{"compound": "WZ indium monophosphide", "system": "[11-20], [1-100] shear strain component = +2.25%", "experiment": "InP (P63mc): band gap = 1.42 eV (nanostructure, 300 K, photoluminescence)", "method": "B3PW91", "theoretical bandgap [eV]": 1.4}